{"formula": "ordered AlAs₀.₂₅Sb₀.₇₅", "sg": "P3m1, no. 156", "xc": "r2SCAN+D3(BJ)", "V/N [A^3/atom]": 27.3}
{"formula": "Al2PSbO8", "sg": "Cmmm", "xc": "DFT-LDA", "V/N [A^3/atom]": 8.9}
{"formula": "WTe2", "sg": "R3m", "xc": "rVV10", "V/N [A^3/atom]": 26.8}
{"formula": "La₂PtSe", "sg": "R3̄m, no. 166", "xc": "DFT-LDA", "V/N [A^3/atom]": 26.8}
{"formula": "NbNi2", "sg": "P6/mmm", "xc": "BEEF-vdW", "V/N [A^3/atom]": 13.3}
{"formula": "TiLi₂", "sg": "P6/mmm, no. 191", "xc": "BEEF-vdW", "V/N [A^3/atom]": 16.6}
{"formula": "MnCoNi₄", "sg": "Pmm2, no. 25", "case": "P = 20 GPa", "xc": "vdW-DF2", "V/N [A^3/atom]": 10.7}
{"formula": "SnVAsO₆", "sg": "P312, no. 149", "xc": "HSE06 hybrid DFT", "remark": "not the ground state", "V/N [A^3/atom]": 10.3}
{"formula": "NaCuSe", "sg": "Cmcm", "case": "at 8 GPa", "xc": "r2SCAN+D3(BJ)-ATM", "V/N [A^3/atom]": 17.5, "expt.": "NaCuSe (P4/nmm) at ambient pressure: volume = 19.11 Å³/atom (diffraction)"}
{"formula": "ordered Ta₀.₅Nb₀.₅C", "sg": "P6̄m2, no. 187", "xc": "r2SCAN meta-GGA", "V/N [A^3/atom]": 13.1}
{"formula": "Li2CaPbBr6", "sg": "R3", "xc": "PET-OMAD-S (machine-learned potential)", "V/N [A^3/atom]": 27.8}
{"formula": "RbLiCdTe₂", "sg": "I4̄m2, no. 119", "xc": "optPBE-vdW", "V/N [A^3/atom]": 33.2}
{"formula": "La₂B₃C", "sg": "Imm2, no. 44", "xc": "MS0", "V/N [A^3/atom]": 12.6}
{"formula": "CaRu₂P₂", "sg": "I4/mmm, no. 139", "xc": "HISS", "V/N [A^3/atom]": 15.7}
{"formula": "InCl₂Br", "sg": "C2/m, no. 12", "xc": "DFT-LDA", "V/N [A^3/atom]": 26.5}
{"formula": "Ta₂PtPd", "sg": "Cmmm, no. 65", "xc": "LAK", "V/N [A^3/atom]": 16.8}
{"formula": "alpha-quartz GeO₂", "xc": "PET-MAD-S 1.6 (machine-learned potential)", "V/N [A^3/atom]": 13.7, "expt.": "volume = 13.53 Å³/atom (diffraction)"}
{"formula": "Ruddlesden-Popper Sr₃Fe₂O₆", "sg": "I4/mmm, no. 139", "xc": "rigid-ion Morse (force field)", "remark": "not the ground state", "V/N [A^3/atom]": 13.9}
{"formula": "Pt4Cd", "sg": "R-3m", "xc": "HSE06 hybrid DFT", "V/N [A^3/atom]": 15.8}
{"formula": "CoAlO3", "sg": "R-3", "xc": "DFT (PBEsol)", "V/N [A^3/atom]": 8.5}
{"formula": "GeSn₆C", "sg": "P3m1, no. 156", "xc": "DFT-LDA", "V/N [A^3/atom]": 26.8}
{"formula": "YZr₂Pt₃", "sg": "P4/mmm, no. 123", "xc": "HSE06 hybrid DFT", "V/N [A^3/atom]": 19.8}
{"formula": "CaMgS₂", "sg": "P4/mmm, no. 123", "xc": "DFT (PBEsol)", "V/N [A^3/atom]": 20.1}
{"formula": "NbP2", "sg": "C2/m", "case": "-0.5% biaxial strain in the (001) plane", "xc": "AM05", "V/N [A^3/atom]": 15.4}